{"compound": "Mg-Pt-Sn compound MgPt3Sn5", "space_group": "No. 44", "method": "DFT (PBEsol)", "E_f [eV per atom]": -0.56}
{"compound": "barium platinum selenide Ba2PtSe", "space_group": "No. 166", "method": "r2SCAN meta-GGA", "E_f [eV per atom]": -1.56}
{"compound": "dibarium trisilicate", "space_group": "No. 4", "method": "r2SCAN+U, at the ground state's structure", "predicted Ce³⁺ 5d level position below the host CBM [eV]": 1.07}
{"compound": "scandium hafnium tungsten nitride Sc12Hf11WN24", "space_group": "No. 164", "method": "r2SCAN meta-GGA", "E_f [eV per atom]": -2.03}
{"compound": "calcium cadmium fluoride CaCd2F6", "space_group": "No. 164", "method": "r2SCAN meta-GGA", "total magnetic moment per atom [μ_B/atom]": 0.00}
{"compound": "radium protactinium oxide Ra2Pa2O7", "space_group": "No. 63", "method": "r2SCAN meta-GGA", "D_calc [g/cc]": 8.16, "energy relative to competing phases [meV/atom]": 35, "atomisation energy per atom [eV per atom]": 6.83}
{"compound": "Zr3Te8O22", "space_group": "P-1", "method": "HSE06 hybrid DFT", "calculated electronic band gap [eV]": 2.86}
{"compound": "RbSc6N3S4", "space_group": "P-3m1", "method": "r2SCAN meta-GGA", "total magnetic moment per atom [μ_B/atom]": 0.00}
{"compound": "PdPt2Cu3Ag12Au18", "space_group": "P-3m1", "method": "r2SCAN meta-GGA", "total magnetic moment per atom [μ_B/atom]": 0.00}
{"compound": "PbBe4TiO7", "space_group": "P63mc", "method": "r2SCAN meta-GGA", "D_calc [g/cc]": 5.82, "energy relative to competing phases [meV/atom]": 23, "atomisation energy per atom [eV per atom]": 6.06}
{"compound": "Li2GdSiN3", "space_group": "C2/m", "method": "r2SCAN+rVV10", "volume [A^3/atom]": 12.4}
{"compound": "Ge3Se5", "space_group": "P-3m1", "method": "r2SCAN meta-GGA", "D_calc [g/cc]": 5.44, "energy relative to competing phases [meV/atom]": 130, "atomisation energy per atom [eV per atom]": 3.20, "Fermi-level density of states [per eV per atom]": 0.32}
{"compound": "MAX-phase Mo2GaC(10-10)", "method": "r2SCAN meta-GGA", "adsorption energy of H2O calculated with the r²SCAN functional [eV]": -0.68, "adsorption energy of NH3 calculated with the r²SCAN functional [eV]": -1.08, "ΔE_ad(H2O) − ΔE_ad(NH3) from DFT with r²SCAN [eV]": 0.40}
{"compound": "CaSc2ThHfN5", "space_group": "No. 8", "method": "r2SCAN meta-GGA", "volume [A^3/atom]": 13.3}
{"compound": "scandium oxide hydroxide", "space_group": "No. 166", "method": "G₀W₀@r2SCAN", "calculated smallest direct gap from G0W0 with spin-orbit coupling [eV]": 7.00, "calculated minimum direct gap minus fundamental gap from G0W0 with spin-orbit coupling [eV]": 0.11}
{"compound": "SrLaMgTaO6(001)", "space_group": "No. 7", "method": "r2SCAN meta-GGA", "surface energy γ [J/m^2]": 1.40}
{"compound": "ScZr2Rh2", "space_group": "I4/mmm", "method": "r2SCAN meta-GGA", "bulk modulus B_0 [GPa]": 144}
{"compound": "titanium vanadium arsenide Ti3V2As3", "space_group": "No. 193", "system": "(0001) slab", "method": "r2SCAN meta-GGA", "remark": "on (0001), N next to Ti and V, H to Ti", "ΔE‡_diss(NH3*, r²SCAN) [eV]": 0.74, "NH3 dissociation TS energy (r2SCAN) [eV]": -0.24, "r2SCAN dissociative adsorption energy of NH3 (adjacent fragments) [eV]": -2.43}
{"compound": "Lu2V2Si3O12", "space_group": "I41/acd", "method": "r2SCAN+U+rVV10", "remark": "the magnetic order is undecided", "largest atomic magnetic moment [Bohr magnetons]": 1.54, "magnetisation μ_0M [T]": 0.00, "energy of the lowest non-ferromagnetic order relative to the ferromagnetic state [meV per magnetic atom]": -1}
{"compound": "Rb4Ba4TiNb2WO15(O2)", "space_group": "No. 1", "method": "derived from HSE06, and from the study of self-trapping (r2SCAN, with the carrier's self-interaction removed)", "calculated band gap E_g less the depth of the STH state [eV]": 2.72}
{"compound": "Cu2MgCl4", "space_group": "I-42m", "method": "a learned potential, on a structure that the potential relaxed and DFT didn't", "equilibrium volume V_0 from ML force field relaxation only (no DFT relaxation) [A^3/atom]": 22.17, "E_f (MLIP energy and geometry, not DFT-relaxed) [eV per atom]": -1.289, "energy relative to competing phases from a machine-learning potential, on a geometry optimized with the potential but not with DFT [meV/atom]": 48}
{"compound": "potassium barium bismuth iodide KBa2BiI2", "space_group": "No. 123", "method": "r2SCAN+rVV10", "total magnetic moment per atom [μ_B/atom]": 0.00}
{"compound": "ordered In0.8Al0.2As", "space_group": "No. 160", "method": "HSE06 hybrid DFT", "E_f [eV per atom]": -0.38}
{"compound": "ordered In0.875Ga0.125S", "space_group": "No. 6", "method": "r2SCAN+rVV10", "D_calc [g/cc]": 5.01, "energy relative to competing phases [meV/atom]": 16, "atomisation energy per atom [eV per atom]": 3.57}
{"compound": "delafossite copper(I) aluminate", "space_group": "No. 166", "method": "r2SCAN+U", "calculated direct band gap [eV]": 3.47}
{"compound": "CsBSe2(10-11)", "space_group": "No. 167", "method": "DD-RSH-CAM, as a correction to r2SCAN", "remark": "about 0.8 eV less on a face of like energy", "ionisation potential of the most stable crystal face calculated with DD-RSH-CAM [eV]": 6.43, "depth of the DD-RSH-CAM conduction band minimum below the vacuum level [eV]": 1.68}
{"compound": "Sr-Pd-Bi compound Sr3Pd15Bi2", "space_group": "No. 123", "method": "r2SCAN, harmonic", "r2SCAN frequency of the lowest optical mode at Γ (negative values denote imaginary frequencies) [cm⁻¹]": 33, "r2SCAN frequency of the highest-lying Γ phonon before the LO-TO correction [cm⁻¹]": 172, "r2SCAN frequency of the softest cell-doubling mode (imaginary shown as negative) [cm⁻¹]": 16, "frequency of the most unstable phonon mode from r2SCAN (negative, or 0 if all modes are stable) [cm⁻¹]": 0, "highest phonon frequency calculated with r2SCAN [cm⁻¹]": 182, "⟨ω_ph⟩ (r2SCAN) [cm⁻¹]": 104}
{"compound": "LaBiMnO6", "space_group": "P-31c", "method": "r2SCAN meta-GGA", "modulus of elasticity in shear [GPa]": 54, "Young's modulus (Y) [GPa]": 143}
{"compound": "magnesium metaniobate", "space_group": "No. 12", "method": "DFT (PBEsol)", "calculated direct band gap [eV]": 3.94, "experiment": "MgNb2O6 (Pbcn): optical gap 4.2 eV (single crystal, 15 K, optical absorption edge)"}
{"compound": "MgZn4S5", "space_group": "P3m1", "method": "r2SCAN meta-GGA", "D_calc [g/cc]": 3.78, "energy relative to competing phases [meV/atom]": 44, "atomisation energy per atom [eV per atom]": 3.31}
{"compound": "bismuth beryllium vanadium oxide Bi2BeV2O9", "space_group": "No. 36", "method": "r2SCAN+rVV10", "E_f [eV per atom]": -2.14}
{"compound": "Mn3In2Te3O18", "space_group": "No. 155", "method": "r2SCAN meta-GGA", "volume [A^3/atom]": 11.7}